DFT results

MoRu2Co (Pmm2, orthorhombic) was studied in PBEsol, where its mean atomic volume equals 13.0 A^3/atom.
Within PBEsol, Na2TlPTe4 (I-42m, tetragonal) (remark: doubtful: it relaxed to a cell whose proportions differ from the given one's by over 8%) is found to have a mean atomic volume of 32.8 A^3/atom.
Within r²SCAN0, RbGdSeS (P2/m) is found to have a mean atomic volume of 29.7 A^3/atom.
In2O2ClBr (Pmm2, orthorhombic) was studied in r²SCAN+D3(BJ), where its mean atomic volume equals 20.4 A^3/atom.
AgAuS2 (C2/m, monoclinic) ((010) in-plane biaxial strain of +2.25%) was studied in r²SCAN+rVV10, where its mean atomic volume equals 20.8 A^3/atom.
Within Stillinger-Weber (force field), CdHg3Te4 (Pmn21) is found to have a mean atomic volume of 33.8 A^3/atom.
Experiment gives unstrained SnTaO3 (Pm-3m) a volume of 11.68 Å³/atom (diffraction). Within PET-OMat-S (machine-learned potential), SnTaO3 (C2, monoclinic) ((100) in-plane biaxial strain of +0.8%) is found to have a mean atomic volume of 17.5 A^3/atom.
Measurements on YCuSi (P63/mmc) at ambient pressure find a volume of 18.49 Å³/atom (diffraction). YCuSi (P4/nmm, tetragonal) (6 GPa) was studied in TM, where its mean atomic volume equals 17.0 A^3/atom.